Simulation summary

Q: What does r2SCAN give for ordered ZnSe0.5Te0.5 (P3m1)?
A: The lowest optical-branch frequency at the BZ center (negative for an imaginary mode) is 47.71 cm⁻¹.

Task: estimate the Stillinger-Weber (force field) result for cinnabar-type CdTe (under biaxial strain of -1.5% in the (0001) plane).
Answer: atomic volume 32 A^3/atom
Experimentally, unstrained CdTe (F-43m) has a volume of 34.01 Å³/atom (diffraction).

Q: What does PBEsol give for Ta5NbN6 (P-6) (-2.4% strain applied along the [11-20] axis)?
A: The average lateral strain is 0.656 %.

Task: estimate the r2SCAN result for Hg4CdSeTe4 (I-4).
Answer: calculated bandgap 0.0 eV